Simulation summary

Within r2SCAN, Ti7HfC4N4 [R3m] is found to have a cell parameter a of 3.060 angstrom and a unit-cell edge length c of 59.81 angstrom.
Selenium-site iodine (next to 1 Ag and 3 Cr) in ZnAgCr4Se8 [I-4m2] (1/16 substitution) was studied in r2SCAN, where its cell parameter a equals 7.554 angstrom, its unit-cell edge length c equals 10.69 angstrom, its ⟨d⟩ from the doped site to its 4 NNs equals 2.783 angstrom and its relative variation of the volume per atom equals 2.155 %.
A thin film exposing the (110) face of CuScY (~12 Å thick, indexed on the ordered crystal's axes) was studied in PBEsol, where its cell parameter a equals 4.684 angstrom, its unit-cell edge length b equals 11.75 angstrom, its mean nearest-neighbour (NN) spacing equals 2.715 angstrom and its thickness d from the bottommost to the topmost atom equals 9.419 angstrom.
As measured, PtMo (phase not stated) has a density of 15.7 g/cm³ (approximate). Within r2SCAN, PtMo [P4/mmm] is found to have a cell parameter a of 2.706 angstrom, a unit-cell edge length c of 4.137 angstrom, a ρ_calc of 15.95 g/cm^3, a mean nearest-neighbour (NN) spacing of 2.706 angstrom and a minimum interatomic distance of 2.706 angstrom.
RuBa2N2 [I4/mmm] was studied in r2SCAN, where its cell parameter a equals 4.165 angstrom and its unit-cell edge length c equals 13.08 angstrom.
Phosphorus-site sulfur in chromium phosphide [P-6m2] (12.5% S doping) was studied in r2SCAN, where its cell parameter a equals 3.078 angstrom, its unit-cell edge length c equals 2.965 angstrom, its ⟨d⟩ from the doped site to its 6 NNs equals 2.307 angstrom and its relative variation of the volume per atom equals 0.286 %.
Within HSE06+D3, LaHCl2 [R3m] is found to have a cell parameter a of 4.029 angstrom, a unit-cell edge length c of 19.75 angstrom, a ρ_calc of 3.782 g/cm^3, a mean nearest-neighbour (NN) spacing of 2.623 angstrom and an average layer spacing d_avg of 6.583 angstrom.
InAgSTe [I212121] was studied in r2SCAN, where its cell parameter a equals 6.087 angstrom, its unit-cell edge length b equals 6.328 angstrom and its unit-cell edge length c equals 12.02 angstrom.
Within r²SCAN+D3(BJ), selenium-site sulfur (site 3 of 5) in ordered HfSe1.25Te0.75 [P3m1] (1/15 substitution) is found to have a cell parameter a of 3.818 angstrom, a unit-cell edge length c of 25.70 angstrom, a ⟨d⟩ from the doped site to its 3 NNs of 2.530 angstrom and a relative variation of the volume per atom of -0.395 %.
Hf7ZrN8 [P-1] was studied in r2SCAN, where its cell parameter a equals 3.206 angstrom, its unit-cell edge length b equals 7.169 angstrom and its unit-cell edge length c equals 8.480 angstrom.
Titanium-site indium in magnesium hexafluorotitanate [P-31c] (1/6 substitution) was studied in r2SCAN, where its cell parameter a equals 4.951 angstrom, its unit-cell edge length c equals 9.223 angstrom, its ⟨d⟩ from the doped site to its 6 NNs equals 2.071 angstrom and its relative variation of the volume per atom equals 1.826 %.
Co substituting for Ni in MgScNi4 [F-43m] (1 in 16) was studied in r2SCAN, where its cell parameter a equals 6.797 angstrom, its ⟨d⟩ from the doped site to its 6 NNs equals 2.382 angstrom and its relative variation of the volume per atom equals 0.506 %.
A sodium substitutional in 2H-silver (1/36 substitution) was studied in r2SCAN, where its cell parameter a equals 2.906 angstrom, its unit-cell edge length c equals 4.772 angstrom, its ⟨d⟩ from the doped site to its 12 NNs equals 2.937 angstrom and its relative variation of the volume per atom equals 0.561 %.
As measured, SmNi2Si2 (I4/mmm) has a = 3.997, c = 9.577 Å (diffraction). SmNi2Si2 [I4/mmm] was studied in PBEsol, where its cell parameter a equals 3.966 angstrom, its unit-cell edge length c equals 9.600 angstrom, its ρ_calc equals 7.125 g/cm^3, its mean nearest-neighbour (NN) spacing equals 2.448 angstrom and its minimum interatomic distance equals 2.293 angstrom.
Ti3GeO8 [Cmmm] was studied in r2SCAN, where its cell parameter a equals 6.428 angstrom, its unit-cell edge length b equals 6.440 angstrom and its unit-cell edge length c equals 5.878 angstrom.
Zn substituting for Cu in Cu2Ga2STe3 [C2] (1 in 8) was studied in r2SCAN, where its cell parameter a equals 13.07 angstrom, its unit-cell edge length b equals 5.898 angstrom, its unit-cell edge length c equals 5.891 angstrom, its d_avg (doped site to nearest atom) equals 2.368 angstrom and its relative variation of the volume per atom equals 1.802 %.